Simulation summary

[HSE06] tetragonal NbAlC in P4/nmm, No. 129 (remark: doubtful: it includes the strain energy of another functional's geometry): formation energy = -0.30 eV per atom
[GAM] monoclinic CuCdAlTe3 in Cm, No. 8: formation energy = -0.11 eV per atom
[PBEsol] monoclinic CaCdV2O7 in C2, No. 5 (remark: doubtful): hole mass (harmonic mean over directions) = 3.080 m_e
[r2SCAN] rhombohedral Al7P2AsSb4 in R3m, No. 160: hole mass (harmonic mean over directions) = 0.270 m_e
[HSE06] MgGeN2 in I-42d: theoretical band gap = 3.98 eV; vs experiment: MgGeN2 (Pna21): band gap 4.28 eV (film, optical transmittance)
[r2SCAN] MgZn3S3Te in Amm2: density = 4.092 g/cm³, mean distance to the nearest neighbour = 2.382 Å, lattice constant a = 3.993 Å, lattice constant b = 8.002 Å, lattice constant c = 11.28 Å, mean distance from S to its 4 nearest neighbours = 2.402 Å
[PBEsol] rhombohedral ordered Cd0.75Zn0.25S0.25Te0.75 in R3m, No. 160: volume = 30.1 Å³ per atom
[WC] rhombohedral Lu2AsBi in R-3m, No. 166, biaxial ε_∥ = +2.4%, (0001) plane: theoretical band gap = 0.00 eV
[HSE06] ZrSi2-type hafnium disilicide (remark: without LO-TO splitting): highest zone-center phonon = 451 cm⁻¹
[SCAN] hexagonal NaMgP in P-6m2, No. 187: volume = 23.8 Å³ per atom
[BLYP] rhombohedral V3C2 in R-3c, No. 167: density of states within about 0.2 eV of the Fermi level = 0.719 states/eV per atom
[r2SCAN+D3(BJ)] orthorhombic S (sulphur) in Cmcm, No. 63, at p = 2 GPa: lowest optical phonon at the zone centre (negative if imaginary) = 78.69 cm⁻¹
[vdW-DF3-opt2] trigonal TiMoSi3C5 in P3m1, No. 156, biaxial ε_∥ = +2%, (0001) plane: volume = 11.8 Å³ per atom
[PBEsol] rhombohedral Sb2ScAlO6 in R3m, No. 160 (remark: doubtful): hole mass (harmonic mean over directions) = 1.521 m_e
[r2SCAN] tetragonal ScSnTe in P4/nmm, No. 129, biaxial ε_∥ = +1%, (001) plane: lowest optical phonon at the zone centre (negative if imaginary) = 42.65 cm⁻¹
[r2SCAN] monoclinic MgCu2GeTeSe3 in Cm, No. 8: electron effective mass = 0.09 electron masses
[HSE06] Zr4CoNi in I422: density of states within about 0.4 eV of the Fermi level = 0.814 states/eV per atom, highest zone-centre vibration of the computed cell = 203.4 cm⁻¹, energy of mixing from Zr2Co and Zr2Ni in the I4/mcm structure = 12.50 meV/atom
[r2SCAN] Hf2Zr2N3 in I4/mmm, on the lattice of Hf2Nb2N3: density of states within about 0.2 eV of the Fermi level = 0.457 states/eV per atom
[HSE06] BeZn3S4 in P3m1: theoretical smallest direct gap = 3.864 eV
[PBEsol] rhombohedral AlNiF6 in R-3, No. 148 (remark: doubtful: two programs disagree under PBEsol): volume = 11.1 Å³ per atom
[PBEsol] cubic La3CoSn in Pm-3m, No. 221, biaxial ε_∥ = +0.8%, (111) plane: volume = 28.6 Å³ per atom
[LDA] trigonal AuAgF6 in P312, No. 149: volume = 13.5 Å³ per atom
[r2SCAN] chalcopyrite magnesium silicon diphosphide in I-42d, No. 122, uniaxially strained by -0.75% along [001]: energy relative to the unstrained cell = 0.158 meV/atom, uniaxial stress, positive in tension = -0.305 GPa
[HSE06] Li2MnSnSe4 in I-4, -3% biaxial strain in the (001) plane: volume = 25.1 Å³ per atom
[PBEsol] tetragonal TiRu5Si4 in P4/mmm, No. 123: formation energy = -0.73 eV per atom
[SCAN+rVV10] hexagonal ZrNiAl in P63/mmc, No. 194: density of states within about 0.2 eV of the Fermi level = 0.493 states/eV per atom
[PBEsol] tetragonal BaCdPt2Ga in I-4m2, No. 119 (remark: doubtful: it relaxed to a cell whose proportions differ from the given one's by over 8%): lowest optical phonon at the zone centre (negative if imaginary) = 58.99 cm⁻¹
[PBEsol] 2H-carborundum, uniaxially strained by +1.6% along [1-100]: energy relative to the unstrained cell = 3.760 meV/atom, uniaxial stress, positive in tension = 7.477 GPa
[LDA] cubic NbAgCo4 in F-43m, No. 216, constrained to the NbAgCu4 lattice: magnetic moment = 0.47 μB per atom
[HSE06] Na2HgSiS3Te in Cm (remark: without LO-TO splitting): highest zone-center phonon = 545 cm⁻¹
[HSE06] cubic TiAuGa in F-43m, No. 216: volume = 18.4 Å³ per atom
[PBEsol] ZnHgO2 in C2/c, -3% biaxial strain in the (001) plane: lowest optical phonon at the zone centre (negative if imaginary) = 42.46 cm⁻¹